[GGA-PBEsol] AlBN2 (space group P-4m2): lattice constant a = 2.796 Å, lattice constant c = 4.128 Å
[r2SCAN meta-GGA] ordered Sn0.1Si0.9 (space group R3m), Sb-for-Sn substitution, 1 out of 4: calculated widest gap near the Fermi level = 0.417 eV, calculated gap between filled and empty levels = 0.000 eV
[GGA-PBEsol] ScTaC2 (space group R-3m): elastic constant C33 = 454.4 GPa, elastic constant C44 = 189.7 GPa
[DFT-LDA] MoVSSe3 (space group P3m1), neutral Se vacancy (site 3 of 3), 24-atom cell, from the pure elements (remark: doubtful: it includes the strain energy of another functional's geometry): defect formation energy = 3.19 eV
[PET-OMat-S (machine-learned potential)] Ga2BP3 (space group Cc), neutral P-site vacancy (site 3 of 3), 36-site supercell, all Δμ = 0 relative to the elemental phases: defect formation energy = 3.28 eV
[GGA-PBE] GaAlO3 (space group R32), Co-for-Ga substitution, dopant: Co, 25%: calculated widest gap near the Fermi level = 1.713 eV, calculated gap between filled and empty levels = 1.713 eV [measured: GaAlO3 (alloy, R-3c): band gap = 6.45 eV (film, XPS energy-loss onset)]
[GGA-PBEsol] zinc metagermanate (space group C2/m): highest zone-centre vibration of the computed cell = 761.8 cm⁻¹
[GGA-PBEsol] Ti3IrSi4 (space group Pm) (remark: doubtful: it includes the strain energy of another functional's geometry): energy of formation = -0.70 eV per atom
[GGA-PBE] fcc elemental tin, neutral vacancy, 27-atom supercell (remark: doubtful): density of states within about 0.4 eV of the Fermi level = 0.611 states/eV per atom
[GGA-PBEsol] ordered In0.4Ga0.6As (space group C2): energy of formation = -0.26 eV per atom
[CHGNet 0.3.0 (machine-learned potential)] Al5P2As3 (space group R3m), (11-20) surface, 4.0 Å film: surface energy = 0.49 J/m²
[WC] HfTiN (space group Cmmm), neutral N-site vacancy (next to 4 Hf and 2 Ti), 24-atom supercell: density of states within about 0.4 eV of the Fermi level = 0.570 states/eV per atom
[SCAN] ordered In0.5Ga0.5P0.5As0.5 (space group R3m), neutral In-site vacancy, 28-atom supercell (remark: doubtful: the moment doesn't fit the electron count, so bands are partly filled on this k-mesh): net spin moment of the cell = 0.702 μB, largest spin moment on one atom = 0.091 μB
[DFT-LDA] ordered Zr0.5Ti0.5O2(001) slab (space group P2/c), 12.7 Å thick (remark: doubtful: it includes the strain energy of another functional's geometry): surface energy = 1.28 J/m²
[PBEsol+D3(BJ)] In3GaTeSe3 (space group P3m1), I substituting for Se (site 1 of 3), 1 in 12 (remark: doubtful): net spin moment of the cell = 0.002 μB, largest spin moment on one atom = 0.000 μB
[r2SCAN meta-GGA] GeSi6 (space group Cm): lattice constant a = 6.698 Å, lattice constant b = 3.867 Å, lattice constant c = 22.21 Å
[GGA-PBEsol] Mg2Sn2As3(11-20) slab (space group R3m), 4.0 Å thick (remark: doubtful): density of states within about 0.2 eV of the Fermi level = 0.196 states/eV per atom
[GGA-PBE] SnGeSi2O8 (space group P1): energy of formation = -2.12 eV per atom
[r2SCAN meta-GGA] ordered Sn0.2Si0.3Ge0.5 (space group Imm2): energy of formation = 0.05 eV per atom
[GGA-PBEsol] In (space group Im-3m), (111) surface, 4.3 Å film (remark: doubtful): density of states within about 0.2 eV of the Fermi level = 0.392 states/eV per atom
[SCAN] manganese metal (space group Fm-3m): density of states within about 0.4 eV of the Fermi level = 1.276 states/eV per atom
[WC] GST-124(10-11) slab (space group R-3m), 3.7 Å thick: calculated band gap = 0.00 eV
[AM05] titanium orthosilicate (space group F-43m) (remark: doubtful): hole mass (harmonic mean over directions) = 1.612 m_e
[GGA-PBEsol] IrPtCo2Ni4Si8 (space group Cm): density of states within about 0.4 eV of the Fermi level = 0.308 states/eV per atom, energy of mixing from IrCoNi2Si4 and PtCoNi2Si4 in the Pm structure = -0.201 meV/atom
[AM05] ordered RuGe0.5Si0.5(001) slab (space group P21), 14.5 Å thick: work function = 4.53 eV
[PET-OMat-S (machine-learned potential)] orthorhombic chromium monoboride(001) slab, 8.7 Å thick: surface energy = 3.88 J/m²
[SCAN] TlInTe5 (space group I-4): mean electron mass = 0.20 electron masses
[r2SCAN meta-GGA] hcp metallic lithium(0001) slab (space group P63/mmc), 20.0 Å thick: work function = 3.23 eV [measured: Li (Im-3m): work function = 2.93 eV (polycrystal, field emission)]
[LAK] HgGeSe2 (space group Pmn21) (remark: doubtful: the k-points may have missed a band edge, or a crossing of bands): mean electron mass = 0.21 electron masses
[r²SCAN+D3(BJ)-ATM] ordered Sb2S1.5Te1.5 (space group Cm), 2D form, 2L (remark: doubtful): ionization potential = 5.91 eV
[PBE+D3(BJ)] HfSn2S5Se (space group Cm), sheet, 2 layers: calculated band gap = 0.76 eV
[GGA-PBE] Hg4ZnCdTe6 (space group C2): mean electron mass = 0.35 electron masses